- C40 titanium disilicide, +1% (10-10) biaxial strain: HISS V/N 13.9 A^3/atom [measured: unstrained TiSi2 (Fddd): volume = 14.14 Å³/atom (diffraction)]
- Sr4Zn [I4/mmm], -1.2% biaxial strain in the (100) plane: r²SCAN density of states within about 0.2 eV of the Fermi energy 0.945 states/eV per atom, E_strain 1.733 meV/atom, average in-plane stress (tensile positive) -0.539 GPa